| Formula | Space group | Functional | Remark | Bulk modulus [GPa] | measured |
|---|---|---|---|---|---|
| Mn4P | Pm-3m | PET-OMat-S (machine-learned potential) | not the ground state | 53 | - |
| AuAlS2 | P63/mmc | PBE | - | 78 | - |
| Sn2SSeTe2 | C2/m | SevenNet-0 (machine-learned potential) | - | 21 | - |
| delafossite AgInO2 | R-3m | r²SCAN | - | 127 | - |
| MgCdZn2Te4 | P-4m2 | PBE | - | 38 | - |
| rhombohedral CdZnO<sub>2</sub> | R3m | SevenNet-0 (machine-learned potential) | - | 107 | - |
| rhombohedral RhCu<sub>3</sub> | R-3m | PET-OMat-S (machine-learned potential) | - | 164 | - |
| zinc-blende ZnS | F-43m | LDA | - | 87 | bulk modulus 77.1 GPa |